Calculated properties

* NaTiWO4 [P3m1], sheet, 2 layers: PBE+D3(BJ) mean nearest-neighbour distance 2.070 angstrom, thickness between the outermost atoms 18.59 angstrom, mean interlayer distance 10.52 angstrom
* SnPtS2Se2, Bi substituting for Se in a sheet, 12.5% Bi: DFT-PBEsol (remark: doubtful) density of electronic states g(E) within roughly 0.4 eV on either side of the Fermi level 0.197 states/eV per atom
* trigonal MgGeN$_{2}$ [P3m1], (11$\bar{2}$0) surface plane, thickness t = 9.7 Å: PBE+D3 (remark: doubtful: it includes the strain energy of another functional's geometry) surface energy γ 1.37 J/m^2
* BP, (110) film, about 10 Å thick, with As for the outermost P: DFT-PBEsol calculated E$_{gap}$ 0.40 eV
* FeB-type LaSi [Pnma]: r2SCAN+SOC density of electronic states g(E) within roughly 0.4 eV on either side of the Fermi level 0.762 states/eV per atom
* RuPdGe2 [P21]: DFT-PBE (remark: doubtful) density of electronic states g(E) within roughly 0.2 eV on either side of the Fermi level 0.194 states/eV per atom
* Sc$_{2}$AlN$_{3}$, (10$\bar{1}$0) thin film, film thickness ~8 Å, {211}-oriented with respect to the parent cubic axes, Y in place of the outermost Sc: DFT-HSE06 calculated E$_{gap}$ 1.12 eV
* IrPd3 [Pm-3m]: PET-OMat-S (machine-learned potential) formation enthalpy 0.13 eV atom⁻¹
* tetragonal ZrGeSb [P4/nmm], (101) surface plane, thickness t = 10.4 Å: DFT-PBEsol work function Φ 4.60 eV
* tetragonal TeSe [P4/mmm], (110) surface plane, thickness t = 14.3 Å: optB88-vdW work function Φ 4.96 eV
* hexagonal WCo [P$\bar{6}$m2]: DFT-r2SCAN density of electronic states g(E) within roughly 0.2 eV on either side of the Fermi level 0.885 states/eV per atom, spin polarization P close to the Fermi level -19.71 %, maximum local spin moment 1.061 μ_B
* Pt3Se5S, sheet: DFT-PBEsol a 6.353 angstrom, lattice constant b 11.01 angstrom, mean nearest-neighbour distance 2.451 angstrom, thickness between the outermost atoms 2.623 angstrom, avg. distance from S to its 3 NNs 2.395 angstrom
* orthorhombic LiCl [Immm], neutral native Cl interstitial (Cl$_\text{i}$), +1.5% biaxial (110) strain, 54-atom supercell, Cl-rich conditions: DFT-PBEsol (remark: doubtful) formation energy E$_{f}$ 2.24 eV
* PdAuIn8 [C222]: MACE-MPA-0 (machine-learned potential) bulk modulus 42 GPa
* triclinic BiSb$_{3}$Te$_{6}$ [P1], I-for-Te substitution (I$_\text{Te}$) (site 3 of 6), 1 out of 18: DFT-PBE (remark: doubtful: it includes the strain energy of another functional's geometry) substitutional energy 0.10 eV
* rhombohedral ScInO$_{3}$ [R32], Hg-for-In substitution (Hg$_\text{In}$), 1 out of 8: DFT-PBE M$_{tot}$ per cell 1 μ_B, maximum local spin moment 0.128 μ_B
* monoclinic Hf$_{2}$ZrTiS$_{8}$ [P2/m]: PBE+D3(BJ) volume per atom 20.8 Å3/atom
* orthorhombic Rh$_{2}$GeSi [Pmn2$_{1}$], (100) surface plane, thickness t = 8.0 Å: DFT-PBE mean nearest-neighbour distance 2.403 angstrom, extent of the slab's atomic coordinates along the surface normal 6.469 angstrom, minimum interatomic distance 2.344 angstrom
* trigonal GeSi$_{11}$ [P3m1]: B3LYP calculated widest band gap in the vicinity of the Fermi level 1.643 eV, calculated energy separation between the highest filled and lowest empty states 1.643 eV
* CdMgMo2O8 [P2]: DFT-PBE density 5.240 g/cm^3, mean nearest-neighbour distance 1.877 angstrom, a 4.897 angstrom, lattice constant b 5.903 angstrom, lattice parameter c 5.006 angstrom, ∠(a, c) of the conventional cell 90.51 degrees
* tetragonal B$_{2}$AlN$_{3}$ [I$\bar{4}$m2]: DFT-PBE a 2.723 angstrom, lattice parameter c 11.97 angstrom, density 3.393 g/cm^3, mean nearest-neighbour distance 1.655 angstrom, minimum interatomic distance 1.617 angstrom
* orthorhombic ZrGe [Pnma], (100) surface plane, thickness t = 14.2 Å: DFT-PBE work function Φ 2.78 eV
* trigonal SnPt$_{2}$Se$_{6}$ [P$\bar{3}$m1], Cl-for-Se substitution (Cl$_\text{Se}$) (site 1 of 3), 1 out of 24: DFT-PBE density of electronic states g(E) within roughly 0.4 eV on either side of the Fermi level 0.195 states/eV per atom
* BaCl2 [Pnma]: PET-OMAD-S (machine-learned potential) formation enthalpy -2.60 eV atom⁻¹; vs experimental value: formation enthalpy = -858.5 kJ/mol (298 K, experimental value from the JANAF tables)